DFT results

crystal, symmetry, case, theory, remark, ΔEf [eV/atom], lab value
ZnSiAsP, I212121, 1 + 1 superlattice, PET-OMAD-S+D3(BJ) (machine-learned potential), -, -0.2, -
Heusler Co2FeGe, Fm-3m, -, BLYP, doubtful: it includes the strain energy of another functional's geometry, 0.0, "formation enthalpy -46 kJ/mol (give or take 0.022, at 298 K, by direct synthesis calorimetry)"